DFT results

Formula, Symmetry, Functional, Remark, Result, lab value
monoclinic Na3Mg2NpO6, C2/m, HSE06, -, calculated smallest valence-to-conduction band separation at the same k-point 3.10 eV, -
orthorhombic BaSrSnO4, Cmcm, HSE06, -, calculated smallest valence-to-conduction band separation at the same k-point 4.42 eV; calculated band gap with SOC 4.41 eV; calculated minimum vertical band gap in the presence of SOC 4.41 eV, -
SrMg5P4, P-3m1, HSE06, -, calculated smallest valence-to-conduction band separation at the same k-point 2.64 eV; calculated band gap with SOC 1.90 eV, -
rhombohedral NaTlCl2, R-3m, HSE06, -, calculated smallest valence-to-conduction band separation at the same k-point 4.56 eV; calculated band gap with SOC 3.66 eV; calculated minimum vertical band gap in the presence of SOC 4.41 eV, -
trigonal Pa3TeBr7, P3m1, HSE06, -, calculated smallest valence-to-conduction band separation at the same k-point 0.66 eV, -
monoclinic CaGa4O7, C2/c, GW (G0W0 from r2SCAN), -, calculated smallest valence-to-conduction band separation at the same k-point 5.33 eV; Z_VBM 0.77; quasiparticle weight at the conduction band minimum 0.85; calculated band gap with SOC 5.31 eV; calculated minimum vertical band gap in the presence of SOC 5.33 eV, -
rhombohedral Cs3Tb3PuS8, R-3m, HSE06, 4f levels left out, calculated smallest valence-to-conduction band separation at the same k-point 2.09 eV, -
triclinic C15H20Cl2N2Ru, P-1, HSE06, -, calculated smallest valence-to-conduction band separation at the same k-point 3.63 eV; calculated band gap with SOC 3.58 eV, -
Th2TaNbN6, P21/c, HSE06, -, calculated smallest valence-to-conduction band separation at the same k-point 1.32 eV; calculated band gap with SOC 1.25 eV; calculated minimum vertical band gap in the presence of SOC 1.25 eV, -
monoclinic C15H13FN2O, C2, HSE06, -, calculated smallest valence-to-conduction band separation at the same k-point 4.10 eV; calculated band gap with SOC 3.91 eV, -
monoclinic RbCr4TiSe8, C2/m, HSE06, -, calculated smallest valence-to-conduction band separation at the same k-point 0.84 eV, -
monoclinic Ag2MgSiSe3S, Cm, GW (G0W0 from r2SCAN), -, calculated smallest valence-to-conduction band separation at the same k-point 2.24 eV; Z_VBM 0.77; quasiparticle weight at the conduction band minimum 0.80; calculated band gap with SOC 2.19 eV; calculated minimum vertical band gap in the presence of SOC 2.22 eV, -
Ca2AuP, Fm-3m, r²SCAN, -, calculated smallest valence-to-conduction band separation at the same k-point 0.74 eV; calculated band gap with SOC 0.31 eV, -
monoclinic Lu5Tc2O12, C2/m, HSE06, -, calculated smallest valence-to-conduction band separation at the same k-point 1.55 eV, -
orthorhombic Ba2VO4, Pnma, HSE06, -, calculated smallest valence-to-conduction band separation at the same k-point 2.55 eV, -
cubic Sr4Al6O12Te, I-43m, HSE06, -, calculated smallest valence-to-conduction band separation at the same k-point 3.76 eV; calculated band gap with SOC 3.56 eV; calculated minimum vertical band gap in the presence of SOC 3.56 eV, -
C9H25NOPbSi2, P-1, HSE06, -, calculated smallest valence-to-conduction band separation at the same k-point 4.41 eV; calculated band gap with SOC 4.21 eV; calculated minimum vertical band gap in the presence of SOC 4.23 eV, -
orthorhombic FrYHgSe3, Cmcm, r2SCAN+rVV10, -, calculated smallest valence-to-conduction band separation at the same k-point 1.77 eV; calculated band gap with SOC 1.68 eV; calculated minimum vertical band gap in the presence of SOC 1.68 eV, -
hexagonal LaSF, P63/mmc, HSE06, -, calculated smallest valence-to-conduction band separation at the same k-point 2.92 eV; calculated band gap with SOC 2.90 eV, "LaSF (P4/nmm): band gap 2.71 eV (powder, diffuse reflectance)"
hexagonal Sr4Ta2O9, P63/m, HSE06, -, calculated smallest valence-to-conduction band separation at the same k-point 5.99 eV; calculated band gap with SOC 5.89 eV; calculated minimum vertical band gap in the presence of SOC 5.97 eV, Sr4Ta2O9 (cubic): band gap 4.81 eV (powder)
tetragonal Cs2PdBr2F4, I4/mmm, r2SCAN+rVV10, -, calculated smallest valence-to-conduction band separation at the same k-point 1.00 eV, -
monoclinic Zn2AsPO7, Cm, HSE06, -, calculated smallest valence-to-conduction band separation at the same k-point 5.17 eV; calculated band gap with SOC 4.73 eV, -
tetragonal Tl2ZnGeSe4, I-42m, HSE06, -, calculated smallest valence-to-conduction band separation at the same k-point 0.91 eV; calculated band gap with SOC 0.71 eV; calculated minimum vertical band gap in the presence of SOC 0.71 eV, -
tetragonal Ra2InO3Cl, P4/nmm, HSE06, -, calculated smallest valence-to-conduction band separation at the same k-point 3.46 eV; calculated band gap with SOC 2.97 eV; calculated minimum vertical band gap in the presence of SOC 3.29 eV, -